Compound & Symmetry & System & Method & Remark & Result & measured \\
\hline
ZnSnF6 & No. 148 & - & GGA-PBEsol & - & volume 14 Å³ per atom & volume 13.55 Å³/atom (diffraction) \\
Zn4STe3 & P3m1 & - & CAM-B3LYP & - & calculated smallest direct gap 3.909 eV & - \\
ordered Cs1.5K0.5AgSb & No. 6 & - & HSE & - & bulk modulus 15 GPa & - \\
Ba3HfMn2O9 & No. 156 & - & SCAN0 & - & calculated smallest direct gap 3.872 eV; largest spin moment on one atom 2.889 μB & - \\
PbSi4C5 & No. 8 & - & PET-OMat-S (machine-learned potential) & - & formation energy 0.2 eV per atom & - \\
MnCo2In & No. 225 & - & RPA@PBEsol & doubtful: it includes the strain energy of another functional's geometry & formation energy 0.0 eV per atom & - \\
Ce2MnIr2 & C2/m & - & PET-OMat-S (machine-learned potential) & - & bulk modulus 101 GPa & - \\
Zr3SSe3Te2 & No. 156 & +2.4% equibiaxial strain in (0001) & LDA & - & calculated band gap 0.0 eV & - \\